Simulation summary

When Ga₅AlN₃As₃ [P3m1] is calculated with SevenNet-0 (machine-learned potential), the volume is 18 Å³ per atom.
We ran PBEsol on ordered Hf₂Fe₂CoRhAl₀.₅In₁.₅ [Fmm2] and found that its volume is 15 Å³ per atom.
We ran PET-OMat-S (machine-learned potential) on CrFe₃ [Pm3̄n] and found that its volume is 12 Å³ per atom.
In experiments on unstrained PdCu4 (P42/m), the volume is 12.44 Å³/atom (diffraction). We ran r²SCAN on PdCu₄ [P4₂/m] (under biaxial strain of -2.4% in the (001) plane) and found that its volume is 12 Å³ per atom.
We ran MACE-MPA-0 (machine-learned potential) on Pt₃Ge [I4/mcm] (under 9 GPa) and found that its volume is 15 Å³ per atom.
When HfZr2Rh3 [Immm] (-1% biaxial strain in the (001) plane) is calculated with r²SCAN, the volume is 18 Å³ per atom.
We ran MACE-MPA-0 (machine-learned potential) on Ca₄GaTaO₈ [Cmmm] and found that its volume is 13 Å³ per atom.
Experimentally, BiOF (P4/nmm) at ambient pressure has a volume of 14.57 Å³/atom (diffraction). We ran PET-MAD-S 1.6 (machine-learned potential) on BiOF [R-3m] (at 6 GPa) and found that its volume is 14 Å³ per atom.